At the r2SCAN level, Cu2MnIn (space group Fm-3m) shows a spin moment of manganese of 3.99 Bohr magnetons.
According to PBE0, monoclinic MnPS3 (space group No. 12) has a spin moment of manganese of 4.47 Bohr magnetons. In the lab, it shows an ordered moment of 4.43 μB (for Mn, by neutron diffraction).
At the revTPSS level, trigonal Mn2ZnAs2 (space group No. 164) shows a spin moment of manganese of 2.51 Bohr magnetons.
At the BLYP level, Mn3Si (space group Fm-3m) shows a spin moment of manganese of 2.51 Bohr magnetons. As measured, it has an ordered moment of 2 μB (Heusler type, for Mn, Mn I site, approximate).
According to HSE06, rhodochrosite (MnCO3) has a spin moment of manganese of 4.33 Bohr magnetons. In the lab, it shows an ordered moment of 5 μB (calcite, for Mn).
According to revPBE+D3, MnSiO3 clinopyroxene (remark: D3 may have made this false) has a spin moment of manganese of 4.09 Bohr magnetons.
At the r2SCAN+D4 level, beta-MnS shows a spin moment of manganese of 4.10 Bohr magnetons. When it is measured, the ordered moment is 5 μB (β, for Mn, 4.7 K).
At the PBEsol with its own U and V level, trigonal MnI2 (space group No. 164) (r2SCAN+U+rVV10 relaxed structure) shows a spin moment of manganese of 4.66 Bohr magnetons. In the lab, MnI2 (P-3m1) shows an ordered moment of 4.6 μB (CdI2 type, for Mn, helimagnetic phase).